Simulation summary

When Bi2TiHf3P2 (11-20) [P3m1] (5.6 Å thick layer) is calculated with GGA-PBEsol (remark: doubtful), the density of electronic states g(E) within roughly 0.2 eV on either side of the Fermi level is 0.342 states/eV per atom.
When IrLaMgSi2 (100) [I-4m2] (8.2 Å thick layer) is calculated with HSE, the density of electronic states g(E) within roughly 0.2 eV on either side of the Fermi level is 0.494 states/eV per atom.
We ran r²SCAN on a (100) slab of Pt2CoRh6 (slab thickness of about 11 Å, indexed in the ordered cell, Rh atoms nearest the surface replaced with Cu) and found that its density of electronic states g(E) within roughly 0.2 eV on either side of the Fermi level is 1.244 states/eV per atom, its DOS spin polarization near E_F is -4.22 % and its maximum local spin moment is 2.283 μB.
When W5Ag3 [Immm] is calculated with MS1, the density of electronic states g(E) within roughly 0.2 eV on either side of the Fermi level is 0.640 states/eV per atom.
We ran MS1 on GaRuMg [I4mm] and found that its density of electronic states g(E) within roughly 0.2 eV on either side of the Fermi level is 0.427 states/eV per atom and its ⟨v_F⟩ is 4.548 10⁵ m/s.
When ZnNi2Sc2 (010) [Immm] (10.2 Å thick layer) is calculated with r2SCAN+rVV10, the density of electronic states g(E) within roughly 0.2 eV on either side of the Fermi level is 0.770 states/eV per atom.
When a sheet of TiMoSe4 [Cm] (4 layers) is calculated with DFT-LDA, the density of electronic states g(E) within roughly 0.2 eV on either side of the Fermi level is 0.628 states/eV per atom.
We ran r2SCAN+rVV10+SOC on Pt2Nb (110) [I4/mmm] (7.2 Å thick layer) and found that its density of electronic states g(E) within roughly 0.2 eV on either side of the Fermi level is 0.594 states/eV per atom.
When Ti2NbSb [P4/mmm] is calculated with r²SCAN, the density of electronic states g(E) within roughly 0.2 eV on either side of the Fermi level is 0.747 states/eV per atom and the ⟨v_F⟩ is 3.305 10⁵ m/s.
We ran GGA-PBEsol on the (311) surface of NbRh3 [Pm-3m] (4.6 Å film) and found that its density of electronic states g(E) within roughly 0.2 eV on either side of the Fermi level is 1.160 states/eV per atom.
We ran HSE on InCu3 (100) [I4/mmm] (7.6 Å thick layer) (remark: doubtful) and found that its density of electronic states g(E) within roughly 0.2 eV on either side of the Fermi level is 0.260 states/eV per atom.
When Sc2InS [R-3m] is calculated with GGA-PBEsol, the density of electronic states g(E) within roughly 0.2 eV on either side of the Fermi level is 0.481 states/eV per atom, the ⟨v_F⟩ is 4.254 10⁵ m/s, the G_Hill is 46.52 GPa, the VRH Young's modulus is 117.5 GPa, the single-crystal elastic constant C11 is 142.8 GPa and the single-crystal elastic constant C12 is 35.55 GPa.
We ran HSE on a (110) slab of Cu4Ni (~8 Å thick ({210} of the parent cubic lattice), outermost Cu replaced by Ir) and found that its density of electronic states g(E) within roughly 0.2 eV on either side of the Fermi level is 0.337 states/eV per atom, its DOS spin polarization near E_F is -15.86 % and its maximum local spin moment is 0.955 μB.
When Cu3Ir (11-20) [R-3m] (5.2 Å thick layer) is calculated with DFT-LDA (remark: doubtful), the density of electronic states g(E) within roughly 0.2 eV on either side of the Fermi level is 0.837 states/eV per atom.
We ran HSE on a (010) film of AlCu (about 8 Å thick (on the ordered crystal's own axes), with Ti for the outermost Al) and found that its density of electronic states g(E) within roughly 0.2 eV on either side of the Fermi level is 0.434 states/eV per atom.
We ran MS-PBEl on RuBe2 (10-10) [P63/mmc] (11.2 Å thick layer) and found that its density of electronic states g(E) within roughly 0.2 eV on either side of the Fermi level is 0.671 states/eV per atom.
We ran r²SCAN on the (110) surface of La4As2TeS [Imma] (12.2 Å film) and found that its density of electronic states g(E) within roughly 0.2 eV on either side of the Fermi level is 0.371 states/eV per atom.
When the (101) surface of Ag4CuZn5 [P4/mmm] (11.5 Å film) is calculated with HISS, the density of electronic states g(E) within roughly 0.2 eV on either side of the Fermi level is 0.218 states/eV per atom.
When Au3Sr [R-3m] is calculated with AM05, the density of electronic states g(E) within roughly 0.2 eV on either side of the Fermi level is 0.315 states/eV per atom and the ⟨v_F⟩ is 8.778 10⁵ m/s.
When Al4InCo5 (101) [P4/mmm] (11.1 Å thick layer) is calculated with r²SCAN, the density of electronic states g(E) within roughly 0.2 eV on either side of the Fermi level is 0.358 states/eV per atom, the DOS spin polarization near E_F is 11.12 % and the maximum local spin moment is 1.935 μB.
When Rh2PrSi2 [I4/mmm] is calculated with HSE12s, the density of electronic states g(E) within roughly 0.2 eV on either side of the Fermi level is 0.310 states/eV per atom, the DOS spin polarization near E_F is -0.45 % and the maximum local spin moment is 2.023 μB. Experimentally, it has an ordered moment of 2.99 μB (polycrystal, for Pr, neutron diffraction).
When the (0001) surface of Ta3W [R-3m] (5.6 Å film) is calculated with r²SCAN, the density of electronic states g(E) within roughly 0.2 eV on either side of the Fermi level is 0.977 states/eV per atom.
We ran GGA-PBEsol on a (110) slab of RhIrW2 (thickness ~8 Å, Ni replacing the outermost Rh atoms) and found that its density of electronic states g(E) within roughly 0.2 eV on either side of the Fermi level is 0.831 states/eV per atom.
When Ni2PtCo2 (001) [C2/m] (4.0 Å thick layer) is calculated with HSEsol (remark: doubtful: the run may have ended in a false, metastable or unconverged electronic or spin state), the density of electronic states g(E) within roughly 0.2 eV on either side of the Fermi level is 0.356 states/eV per atom, the DOS spin polarization near E_F is -29.78 % and the maximum local spin moment is 2.138 μB.